Within Stillinger-Weber (force field), a sheet of WMoTe4 (remark: without LO-TO splitting) is found to have a highest zone-center phonon frequency of 315 cm-1.
Within SevenNet-0 (machine-learned potential), tetragonal IrPtAl2 (P4/mmm, tetragonal) (+2% (001) biaxial strain) (remark: without LO-TO splitting) is found to have a highest zone-center phonon frequency of 383 cm-1.
Within MACE-MPA-0 (machine-learned potential), tetragonal FeMn7C2 (P4/mmm, tetragonal) (remark: without LO-TO splitting) is found to have a highest zone-center phonon frequency of 646 cm-1.
Within PBEsol, YGaAl2N4 (C2/m) (on the lattice of YScAl2N4) (remark: without LO-TO splitting) is found to have a highest zone-center phonon frequency of 677 cm-1.
cubic TiCo (Pm-3m, cubic) (-3% (001) biaxial strain) was studied in PET-OMat-S (machine-learned potential) (remark: not the ground state; without LO-TO splitting), where its highest zone-center phonon frequency equals 226 cm-1.
hexagonal W2MoSnS8 (P-6m2, hexagonal) was studied in GFN1-xTB (tight binding) (remark: doubtful: it relaxed to a cell whose proportions differ from the given one's by over 8%; without LO-TO splitting), where its highest zone-center phonon frequency equals 431 cm-1.
Within GFN1-xTB (tight binding), rhombohedral ordered In0.5Al0.5P0.5As0.5 (R3m, rhombohedral) (shear strain of +6.75% between the [1-100] and [0001] directions) (remark: without LO-TO splitting) is found to have a highest zone-center phonon frequency of 382 cm-1.
Within MACE-MPA-0 (machine-learned potential), ThHg2 (P63/mmc) (-2.4% biaxial strain in the (10-10) plane) (remark: without LO-TO splitting) is found to have a highest zone-center phonon frequency of 133 cm-1.
Cd2SeS (P-4m2) (+1.5% biaxial strain in the (001) plane, other dimensions held) was studied in SevenNet-0 (machine-learned potential) (remark: without LO-TO splitting), where its highest zone-center phonon frequency equals 219 cm-1.
TeO3 (R-3c) (-4.5% biaxial strain in the (0001) plane, other dimensions held) was studied in PBEsol (remark: without LO-TO splitting), where its highest zone-center phonon frequency equals 837 cm-1.
A sheet of Ga2SeTe2 was studied in PET-OMat-S (machine-learned potential) (remark: without LO-TO splitting), where its highest zone-center phonon frequency equals 166 cm-1.
Within PET-MAD-S 1.6 (machine-learned potential), silicon-III (under biaxial strain of +3% in the (001) plane, other dimensions fixed) (remark: without LO-TO splitting) is found to have a highest zone-center phonon frequency of 423 cm-1. Measurements on unstrained Si (diamond cubic, Fd-3m) find a highest zone-centre phonon of 520 cm⁻¹ (single crystal, micro-Raman).
Within CHGNet 0.3.0 (machine-learned potential), a 2D sheet of zirconium nitride chloride (biaxial in-plane strain ε = +1.2%) (remark: without LO-TO splitting) is found to have a highest zone-center phonon frequency of 458 cm-1.
Within SevenNet-l3i5 (machine-learned potential), a 2D sheet of niobium diselenide (remark: without LO-TO splitting) is found to have a highest zone-center phonon frequency of 254 cm-1.
hexagonal vanadium nitride (P-6m2, hexagonal) (in the TaN lattice) was studied in PET-OMAD-S (machine-learned potential) (remark: without LO-TO splitting), where its highest zone-center phonon frequency equals 415 cm-1.
Within PET-OMAD-S (machine-learned potential), trigonal Sc2InBN4 (P3m1, trigonal) (remark: without LO-TO splitting) is found to have a highest zone-center phonon frequency of 1189 cm-1.
monoclinic PtAg2Cu3 (Cm, monoclinic) was studied in EAM (force field) (remark: without LO-TO splitting), where its highest zone-center phonon frequency equals 218 cm-1.
trigonal germanium carbide (P3m1, trigonal) (-1.5% (0001) biaxial strain) was studied in PBEsol (remark: without LO-TO splitting), where its highest zone-center phonon frequency equals 788 cm-1.
AlGaO3 (Cm) was studied in r2SCAN (remark: without LO-TO splitting), where its highest zone-center phonon frequency equals 806 cm-1.
Within LDA, rhombohedral Al7P6As (R3m, rhombohedral) (remark: without LO-TO splitting) is found to have a highest zone-center phonon frequency of 485 cm-1.
tetragonal NiAl7 (I4/mmm, tetragonal) (+1.2% (001) biaxial strain) was studied in PBEsol (remark: without LO-TO splitting), where its highest zone-center phonon frequency equals 359 cm-1.
Within LDA, monoclinic Mg2HgS2Se (Cm, monoclinic) (remark: without LO-TO splitting) is found to have a highest zone-center phonon frequency of 360 cm-1.
Within PET-OMAD-S (machine-learned potential), orthorhombic Ag5AuSn2 (Pmm2, orthorhombic) (remark: without LO-TO splitting) is found to have a highest zone-center phonon frequency of 154 cm-1.
rhombohedral ordered AlP0.5Sb0.5 (R3m, rhombohedral) (+1.6% (0001) biaxial strain) was studied in PET-MAD-S 1.6 (machine-learned potential) (remark: without LO-TO splitting), where its highest zone-center phonon frequency equals 403 cm-1.
Ru2Cu5Al5 (R3) was studied in PET-OMat-S (machine-learned potential) (remark: without LO-TO splitting), where its highest zone-center phonon frequency equals 400 cm-1.
Within optB88-vdW, hexagonal CdZn2O3 (P6_3mc, hexagonal) (remark: without LO-TO splitting) is found to have a highest zone-center phonon frequency of 573 cm-1.
InGaSe2 (R3m) was studied in PBE+D3(BJ) (remark: without LO-TO splitting), where its highest zone-center phonon frequency equals 263 cm-1.
Within SevenNet-0 (machine-learned potential), YAl3Te4 (I422) (remark: without LO-TO splitting) is found to have a highest zone-center phonon frequency of 298 cm-1.
Within PBEsol, In2Ga3As5 (R3m) (on the lattice of In2Ga3P5) (remark: without LO-TO splitting) is found to have a highest zone-center phonon frequency of 299 cm-1. Experimentally, unstrained In0.4Ga0.6As (alloy, F-43m) has a highest zone-centre phonon of 260 cm⁻¹ (far-infrared reflectivity).
A 2D sheet of germanium diselenide was studied in PBE+D3(BJ) (remark: without LO-TO splitting), where its highest zone-center phonon frequency equals 288 cm-1.
Within PET-MAD-S 1.6 (machine-learned potential), cubic Hg3NF3 (Pm-3m, cubic) (remark: without LO-TO splitting) is found to have a highest zone-center phonon frequency of 316 cm-1.
hexagonal MgBi (P-6m2, hexagonal) (+2% (0001) biaxial strain) was studied in PBEsol (remark: without LO-TO splitting), where its highest zone-center phonon frequency equals 205 cm-1.